compound & symmetry & system & measured & theory & remark & result \\
\hline
CaIr$_{2}$Sn$_{7}$ & I4/mmm & - & - & PBEsol & - & V/N 23.0 Å³ per atom \\
LuCo$_{2}$In & Pmma & - & - & PBEsol & - & magnetization M 0.54 μB/atom \\
C$_{10}$H$_{4}$N$_{2}$S$_{2}$ & P2$_{1}$/c & (010) in-plane biaxial strain of +2% & - & HSE06+D3(BJ) & - & electron band mass 2.40 m₀ \\
Au$_{3}$BrI$_{2}$ & Imm2 & - & - & PET-OMAD-S (machine-learned potential) & without LO-TO splitting & highest-frequency Γ mode without LO–TO splitting 213 cm⁻¹ \\
ordered Sn$_{0.25}$Ge$_{0.75}$O$_{2}$ & C2/m & uniaxial [100] strain of -1% & - & PBEsol & - & computed minimum direct energy gap 1.246 eV \\
C$_{8}$H$_{7}$Cl$_{4}$N$_{2}$O$_{2}$ & P2$_{1}$/m & at 4.5 GPa & C8H7Cl4N2O2 (P21/m) at ambient pressure: volume 11.99 Å³/atom (100 K, diffraction) & SCAN+rVV10 & - & V/N 9.8 Å³ per atom \\
CoNi$_{2}$Cu$_{2}$Al$_{5}$ & P4mm & - & - & PET-OMat-S (machine-learned potential) & - & stiffness matrix element C44 101.8 GPa; isotropic Poisson ratio (VRH) 0.326; polycrystalline P-wave velocity 6.079 km s⁻¹; polycrystalline transverse sound velocity 3.089 km s⁻¹; elastic-constant Debye temperature T$_{D}$ 445.3 K \\
Ba3MgFe2O9 & P-3m1 & - & - & AM05 & - & largest atomic spin magnetic moment 2.187 μ_B \\
NiAgCu$_{2}$Al$_{6}$ & P3m1 & - & - & EAM (force field) & - & stiffness matrix element C11 81.67 GPa; stiffness matrix element C12 95.25 GPa; stiffness matrix element C13 62.97 GPa; stiffness matrix element C33 118.0 GPa; stiffness matrix element C44 8.28 GPa \\
Cu$_{2}$SrSe$_{2}$ & P$\bar{3}$m1 & - & - & r²SCAN & - & frequency of the lowest Γ-point optical mode (negative values denote imaginary frequencies) 42.96 cm⁻¹ \\
Pb$_{2}$LaTaO$_{6}$ & C2/m & - & - & HSE06+BSE & - & BSE refractive index at 589 nm 2.522 \\
CsMg$_{2}$Cd$_{2}$As$_{3}$ & P4mm & - & - & PET-MAD-S 1.6+D3(BJ) (machine-learned potential) & - & enthalpy of formation -0.60 eV/atom \\
orthorhombic perovskite strontium zirconate & Pnma & (100) in-plane biaxial strain of +3% & - & PBEsol & - & computed band gap 3.39 eV \\
Co$_{3}$Ni$_{5}$Sn$_{4}$ & P3m1 & - & - & r²SCAN & doubtful & magnetization M 0.34 μB/atom \\
LiCdInSe$_{3}$ & Cm & (010) in-plane biaxial strain of +3% & - & PBEsol & doubtful & directionally averaged hole effective mass (harmonic mean) 0.371 m₀ \\
Mo3Pt12Al & P4/mmm & - & - & PBEsol & - & ρ 18.43 g/cm³; average nearest-neighbor distance 2.752 Å; a-axis length 3.906 Å; cell parameter along the c axis 15.68 Å; mean distance d$_{avg}$ of the 12 nearest atoms from the Mo site 2.765 Å \\
SrNiF6 & R-3 & - & - & r²SCAN & - & stiffness matrix element C11 53.37 GPa; stiffness matrix element C12 22.10 GPa; stiffness matrix element C13 20.25 GPa; stiffness matrix element C33 62.97 GPa; stiffness matrix element C44 22.06 GPa \\
InAl3N3Sb & Cm & - & - & LDA & doubtful: it includes the strain energy of another functional's geometry & enthalpy of formation -0.84 eV/atom \\
Ta$_{15}$Ru & Pm$\bar{3}$m & - & - & PET-OMAD-S (machine-learned potential) & - & shear modulus (VRH average) 38.85 GPa; modulus of elasticity (Hill average) 108.9 GPa; stiffness matrix element C11 229.6 GPa; stiffness matrix element C12 162.3 GPa; stiffness matrix element C44 42.77 GPa; isotropic Poisson ratio (VRH) 0.402 \\
Mg2Nb2O7 & C2/m & - & - & MACE-MPA-0 (machine-learned potential) & without LO-TO splitting & highest-frequency Γ mode without LO–TO splitting 830 cm⁻¹ \\
barium vanadium sulfide & Cmc2$_{1}$ & - & volume 21.73 Å³/atom (diffraction) & PBEsol & - & V/N 20.8 Å³ per atom \\
MnC18N5H16O4 & P-1 & +1.5% uniaxial strain along [001] & - & r2SCAN+rVV10 & - & maximum first-shell bond length around oxygen 1.462 Å \\
SrBa$_{2}$Te$_{3}$ & P$\bar{3}$m1 & - & - & LDA & - & computed band gap 1.48 eV \\
hexagonal iron germanide & - & uniaxial [0001] strain of +3% & unstrained FeGe (P6/mmm): ordered moment 1.6 μB (single crystal, for Fe, 4.2 K, single-crystal neutron diffraction) & r²SCAN & - & DOS within ~0.2 eV of E$_{F}$ 0.510 states/eV per atom; spin polarisation of the electronic states near the Fermi level 0.41 %; largest atomic spin magnetic moment 2.423 μ_B; energy relative to the unstrained structure 8.378 meV per atom; uniaxial tensile stress (negative in compression) 5.909 GPa \\
NaRuO$_{3}$ & P2$_{1}$/m & - & - & LDA & - & DOS within ~0.2 eV of E$_{F}$ 0.626 states/eV per atom; largest atomic spin magnetic moment 0.018 μ_B \\
Ba$_{2}$GaBi$_{2}$ & Cmc2$_{1}$ & - & - & PET-MAD-S 1.6 (machine-learned potential) & - & frequency of the lowest Γ-point optical mode (negative values denote imaginary frequencies) 22.62 cm⁻¹ \\
BaCa$_{4}$Bi$_{2}$O$_{2}$ & Pmm2 & - & - & HLE17 & - & directionally averaged hole effective mass (harmonic mean) 0.261 m₀ \\
bcc lanthanum & - & - & C44 10 GPa (bcc, bcc phase, stabilised by temperature) & PET-OMat-S (machine-learned potential) & doubtful: the cell is unstable against strain in DFT & stiffness matrix element C11 -26.47 GPa; stiffness matrix element C12 45.77 GPa; stiffness matrix element C44 7.83 GPa \\
Nb3WMo3 & Fmm2 & -2.25% uniaxial strain along [010] & - & PBEsol & - & DOS within ~0.2 eV of E$_{F}$ 0.590 states/eV per atom; energy relative to the unstrained structure 6.699 meV per atom; uniaxial tensile stress (negative in compression) -5.723 GPa \\
Ti4FeRh & P4/mmm & - & - & MS-PBEl & - & enthalpy of formation -0.45 eV/atom \\
Zr3S4Te2 & P3m1 & at 6 GPa & - & MS0 & - & DOS within ~0.2 eV of E$_{F}$ 0.249 states/eV per atom \\
Cd3Zn2S3Te2 & I-4m2 & - & - & PBEsol+D3 & doubtful & directionally averaged hole effective mass (harmonic mean) 0.249 m₀ \\